Compound; Symmetry; Case; Theory; Result; experiment
MoCo3Al2; P4/mmm; aluminum-site indium, dopant: In, 25%; r²SCAN; DOS near E_F (about ±0.4 eV) 0.596 states/eV per atom; -
inverse trirutile WV2O6; -; -; r²SCAN+D3(BJ)-ATM; "DOS near E_F (about ±0.4 eV) 0.369 states/eV per atom; spin polarisation near the Fermi level 99.23 %; maximum spin magnetic moment on a single atom 1.566 μB"; ordered moment 0.9 μB (for V, neutron powder diffraction)
MoPt9In2; P4/mmm; neutral platinum-site vacancy (site 2 of 4), 24 atoms/cell; optB88-vdW; DOS near E_F (about ±0.4 eV) 0.632 states/eV per atom; -
Cr2CoB2; P4/mbm; -; GGA-PBEsol; "DOS near E_F (about ±0.4 eV) 0.972 states/eV per atom; spin polarisation near the Fermi level -13.55 %; maximum spin magnetic moment on a single atom 0.318 μB"; -